First-principles data

r2SCAN+rVV10 gives CuGeAs₂ (#122) a formation energy per atom of -0.01 eV atom⁻¹.
learned potential, on a structure that it relaxed and DFT didn't gives a tetragonal spinel CuMn₂O₄(110) slab a MLIP adsorption energy of Cl (MLIP-relaxed structure, no DFT relaxation) of -0.36 eV, an OH adsorption energy from a machine learning potential (structure relaxed with that potential, not DFT) of 0.66 eV and an adsorption energy difference (Cl minus OH) from a machine-learning interatomic potential at its own optimized geometry without DFT reoptimization of -1.02 eV.
r2SCAN predicts that a neutral Ba vacancy in Ba3Pt2Zn2As4 (C2/m) (Ba-rich) has an E_form of 3.22 eV.
r2SCAN gives InAl₃Sb₄ (#215) a density ρ of 4.61 g/cc, a formation energy with respect to competing phases of 7 meV/atom and a cohesive energy of the solid of 3.18 eV atom⁻¹.
r2SCAN gives Ti₂Ta₃Mo₄ (#139) a volume per atom of 16.6 A^3/atom.
the study of doping limits (r2SCAN+rVV10, against HSE06's band edges) predicts that SbAs₃Te₆ (#11) has an n-type doping limit below the CBM of 0.25 eV and an E_pin(p-type) − E_VBM of -0.06 eV.
r2SCAN predicts that Zr₄PtGa (#124) has a formation energy per atom of -0.66 eV atom⁻¹.
HSE06 predicts that β-Ag₃VO₄ has a volume per atom of 15.6 A^3/atom. When Ag3VO4 (C2/c) is measured, the volume is 14.55 Å³/atom (153 K, diffraction).
r2SCAN gives a SmCuAl₃(100) slab (#107) a work function φ of 4.17 eV.
r2SCAN predicts that SrPbO2 (P21/m) has a net magnetization of 0.00 μB per atom.
r2SCAN+rVV10 gives Ca₂MgZn₃ (#166) a net magnetization of 0.00 μB per atom.
r2SCAN predicts that a Cd₂Ge₂AsP₃(201) slab (#5) has an E_surf of 0.74 J/m^2.
optB86b-vdW gives 1T-HfSe₂ a density ρ of 7.49 g/cc and a formation energy with respect to competing phases of -164 meV/atom. In the lab, HfSe2 (P-3m1) shows a density of 7.46 g/cm³.
r2SCAN+U+rVV10 predicts that a CuAs₂O₆(111̄) slab (#12) has an E_surf of 1.19 J/m^2.
HSE06 gives V₅S₈ (#12) a computed electronic band gap of 0.97 eV.
r2SCANh predicts that Ag₇Zn₁₆AuB₈O₃₂ (#121) (no spin) has a computed electronic band gap of 1.46 eV.
r2SCAN+D4 gives a 2H-TaS₂(0001) slab (#194) a work function φ of 6.08 eV. In experiments on TaS2 (P63/mmc), the work function is 5.6 eV.
r2SCAN+rVV10, with faces that a learned potential relaxed and DFT didn't predicts that SrAlSiN3 (Cc) has a formation energy of a 5 nm nanoparticle from MLIP-relaxed slabs (no DFT relaxation) of -1.329 eV atom⁻¹.
DD-r2SCANH with spin-orbit coupling gives AgPtO₂ (#10) a computed electronic band gap of 1.48 eV.
RPBE gives the (010) surface of Mn5Ge (Cmmm) (remark: relaxed again to a volume 9% smaller than its try's) a DFT (RPBE) adsorption energy for H* of -0.17 eV, a DFT (RPBE) adsorption energy for Cl* of -1.70 eV and a difference in energy of adsorption (H minus Cl) at the GGA-RPBE level of 1.52 eV.
r2SCAN predicts that LiHf₄₈ (#155) (no spin) has a density ρ of 13.18 g/cc, a cohesive energy of the solid of 6.28 eV atom⁻¹ and a density of states at the Fermi level of 0.705 per eV per atom.
r2SCAN+rVV10 predicts that a BiGe₃Te₆(101̄) slab (#11) (remark: perhaps lowered by a distortion) has an E_surf of 0.25 J/m^2.
HSE06 gives chalcopyrite LiInSe₂ (#122) a computed electronic band gap of 2.61 eV. As measured, LiInSe2 (Pna21) has a band gap of 2.83 eV (300 K, UV-vis-NIR transmission).
r2SCAN predicts that a neutral Co vacancy in Mn4Co3 (I4/mmm) has a vacancy-induced change in total magnetic moment of 6.07 μ_B.